formula & space group & system & method & remark & result & observed \\
\hline
ordered ReSe0.5Te1.5 & P-1, triclinic & - & HSE06 & - & theoretical widest gap in the density of states around E$_F$ 0.918 eV; theoretical energy of the lowest unoccupied state relative to the highest occupied state 0.918 eV & - \\
TiS$_2$ & I4$_1$/amd, #141 & scandium incorporated on the titanium sublattice, substituted fraction x = 1/8 & HSE06 & - & theoretical widest gap in the density of states around E$_F$ 0.311 eV; theoretical energy of the lowest unoccupied state relative to the highest occupied state 0.000 eV & undoped TiS2 (C6, P-3m1): optical gap 0.7 eV (298 K, Ti1+xS2, x near 0) \\
AlGa$_4$In$_3$N$_8$ & Pm, #6 & neutral aluminum antisite on the gallium site (site 2 of 4), 32-site supercell & r2SCAN & - & theoretical widest gap in the density of states around E$_F$ 1.201 eV; theoretical energy of the lowest unoccupied state relative to the highest occupied state 1.201 eV & - \\
rhombohedral FeBiO$_3$ & R3c, #161 & gold incorporated on the bismuth sublattice, substituted fraction x = 1/8 & PBEsol & - & theoretical widest gap in the density of states around E$_F$ 0.244 eV; theoretical energy of the lowest unoccupied state relative to the highest occupied state 0.244 eV & - \\
Al$_5$In$_2$P$_5$As$_2$ & R3m, #160 & neutral aluminum monovacancy (site 5 of 5), 42-site supercell & r2SCAN & doubtful: the moment doesn't fit the electron count, so bands are partly filled on this k-mesh & theoretical widest gap in the density of states around E$_F$ 1.007 eV; theoretical energy of the lowest unoccupied state relative to the highest occupied state 0.000 eV & - \\
K2AuAgO4 & Amm2 & neutral Au vacancy, 32-atom cell & r2SCAN & doubtful & theoretical widest gap in the density of states around E$_F$ 0.370 eV & - \\
Al$_3$In$_3$As$_4$Sb$_2$ & Cm, #8 & neutral oxygen in an interstitial position, 36-site supercell & HSE06 & - & theoretical widest gap in the density of states around E$_F$ 0.675 eV; theoretical energy of the lowest unoccupied state relative to the highest occupied state 0.675 eV & - \\
ZnHg$_4$Cd$_2$Te$_7$ & Cm, #8 & antimony incorporated on the tellurium sublattice (site 4 of 7), substituted fraction x = 1/21 & HSE06 & - & theoretical widest gap in the density of states around E$_F$ 0.387 eV; theoretical energy of the lowest unoccupied state relative to the highest occupied state 0.000 eV & - \\
wolframite-type TaScO$_4$ & P2/c, #13 & hafnium incorporated on the tantalum sublattice, substituted fraction x = 1/4 & HSE06 & - & theoretical widest gap in the density of states around E$_F$ 5.152 eV; total magnetic moment per cell 1 μB; maximum local spin moment 0.312 μB & - \\
AuKBr$_6$ & P$\bar{1}$, #2 & - & HSE06 & - & theoretical widest gap in the density of states around E$_F$ 2.216 eV; theoretical energy of the lowest unoccupied state relative to the highest occupied state 2.216 eV & - \\
CaGe$_3$S$_4$ & Pm, #6 & copper incorporated on the calcium sublattice, substituted fraction x = 1/4 & HSE06 & - & theoretical widest gap in the density of states around E$_F$ 0.773 eV; theoretical energy of the lowest unoccupied state relative to the highest occupied state 0.000 eV & - \\
ordered Hg$_{0.25}$Zn$_{0.75}$Te & Pmn2$_1$, #31 & bismuth incorporated on the tellurium sublattice (site 1 of 3), substituted fraction x = 1/16 & mBEEF & - & theoretical widest gap in the density of states around E$_F$ 0.792 eV; theoretical energy of the lowest unoccupied state relative to the highest occupied state 0.000 eV & - \\
CaIrO3-type MgGeO$_3$ & - & nickel incorporated on the germanium sublattice, substituted fraction x = 1/6 & DD-r2SCANH & - & theoretical widest gap in the density of states around E$_F$ 4.088 eV; theoretical energy of the lowest unoccupied state relative to the highest occupied state 4.088 eV & undoped MgGeO3 (Pbca): optical gap 5.68 eV (polycrystal, 295 K, diffuse reflectance) \\
InGd$_3$O$_6$ & R$\bar{3}$, #148 & - & DD-r2SCANH & - & theoretical widest gap in the density of states around E$_F$ 5.689 eV; theoretical energy of the lowest unoccupied state relative to the highest occupied state 5.689 eV; maximum local spin moment 6.942 μB & - \\
Zn$_2$Cd$_3$Mg$_3$O$_8$ & C2/m, #12 & neutral cadmium antisite on the zinc site, 32-site supercell & evGW0@r2SCAN & - & theoretical widest gap in the density of states around E$_F$ 2.688 eV; theoretical energy of the lowest unoccupied state relative to the highest occupied state 2.688 eV & - \\
SnSr$_2$O$_4$ & P4$_2$/ncm, #138 & manganese incorporated on the tin sublattice, substituted fraction x = 1/4 & r2SCAN+SOC & - & theoretical widest gap in the density of states around E$_F$ 1.850 eV; theoretical energy of the lowest unoccupied state relative to the highest occupied state 1.850 eV & undoped SnSr2O4 (Cmce): optical gap 4.6 eV (roughly, at an unstated temperature, by optical absorption) \\
Mo$_3$S$_2$Se$_4$ & - & two-dimensional structure & HSE06 & - & theoretical widest gap in the density of states around E$_F$ 2.057 eV; theoretical energy of the lowest unoccupied state relative to the highest occupied state 2.057 eV & - \\
wolframite-type WMgO$_4$ & P2/c, #13 & - & HISS & - & theoretical widest gap in the density of states around E$_F$ 5.725 eV; theoretical energy of the lowest unoccupied state relative to the highest occupied state 5.725 eV & band gap 4.06 eV (wolframite, monoclinic) \\
ordered Cd$_{0.375}$Zn$_{0.625}$Se & Pmm2, #25 & - & RS-DDH & - & theoretical widest gap in the density of states around E$_F$ 1.959 eV; theoretical energy of the lowest unoccupied state relative to the highest occupied state 1.959 eV & - \\
CrCsTe$_2$ & R$\bar{3}$m, #166 & neutral tellurium antisite on the chromium site, 28-site supercell & HSE06 & - & theoretical widest gap in the density of states around E$_F$ 0.854 eV; theoretical energy of the lowest unoccupied state relative to the highest occupied state 0.024 eV; total magnetic moment per cell 19 μB; maximum local spin moment 3.539 μB & - \\
CdCu$_2$SiS$_3$Te & Cm, #8 & - & HISS & - & theoretical widest gap in the density of states around E$_F$ 2.243 eV; theoretical energy of the lowest unoccupied state relative to the highest occupied state 2.243 eV & - \\
CsCO$_3$ & R$\bar{3}$c, #167 & neutral oxygen monovacancy, 40-site supercell & B3LYP & - & theoretical widest gap in the density of states around E$_F$ 3.507 eV; theoretical energy of the lowest unoccupied state relative to the highest occupied state 0.586 eV; total magnetic moment per cell 6 μB; maximum local spin moment 0.250 μB & - \\
Zn4SSe3 & Amm2 & Te substituting for S, 25% Te & HSE06 & - & theoretical widest gap in the density of states around E$_F$ 2.316 eV; theoretical energy of the lowest unoccupied state relative to the highest occupied state 2.316 eV & - \\
cubic antiperovskite Ca$_3$GeO & Pm$\bar{3}$m, #221 & barium incorporated on the calcium sublattice, substituted fraction x = 1/21 & HSE06 & - & theoretical widest gap in the density of states around E$_F$ 0.360 eV; theoretical energy of the lowest unoccupied state relative to the highest occupied state 0.360 eV & undoped Ca3GeO (Imma): band gap 0.8 eV (powder, diffuse reflectance) \\
AcOH & R$\bar{3}$m, #166 & - & HISS & - & theoretical widest gap in the density of states around E$_F$ 4.888 eV; theoretical energy of the lowest unoccupied state relative to the highest occupied state 4.888 eV & - \\
Sb$_3$AsS$_6$ & - & neutral sulfur monovacancy (site 5 of 6) in a sheet, 40-site supercell & HSE06 & - & theoretical widest gap in the density of states around E$_F$ 1.283 eV; theoretical energy of the lowest unoccupied state relative to the highest occupied state 1.283 eV & - \\
WSrO$_4$ & C2/c, #15 & - & HSE06 & - & theoretical widest gap in the density of states around E$_F$ 6.064 eV; theoretical energy of the lowest unoccupied state relative to the highest occupied state 6.064 eV & - \\
Zn$_5$Cd$_2$S$_5$Te$_2$ & R3m, #160 & neutral sulfur monovacancy (site 5 of 5), 42-site supercell & PBEsol & - & theoretical widest gap in the density of states around E$_F$ 0.599 eV; theoretical energy of the lowest unoccupied state relative to the highest occupied state 0.599 eV & - \\
ZrW2O8 & Pmn21 & - & r2SCANh & - & theoretical widest gap in the density of states around E$_F$ 4.772 eV; theoretical energy of the lowest unoccupied state relative to the highest occupied state 4.772 eV & ZrW2O8 (P213): band gap 4.0 eV (powder) \\
CuLa$_3$GeS$_7$ & P6$_3$, #173 & - & r2SCAN & - & theoretical widest gap in the density of states around E$_F$ 2.068 eV; theoretical energy of the lowest unoccupied state relative to the highest occupied state 2.068 eV & band gap 2.57 eV \\
AgYSeTe & Cmm2, #35 & neutral interstitial selenium, 32-site supercell & TASK & - & theoretical widest gap in the density of states around E$_F$ 1.399 eV; theoretical energy of the lowest unoccupied state relative to the highest occupied state 1.399 eV & - \\
Ba2ScBiO6 & R-3 & neutral Ba vacancy, 30-atom cell & r2SCAN & - & theoretical widest gap in the density of states around E$_F$ 1.982 eV; theoretical energy of the lowest unoccupied state relative to the highest occupied state 0.000 eV & - \\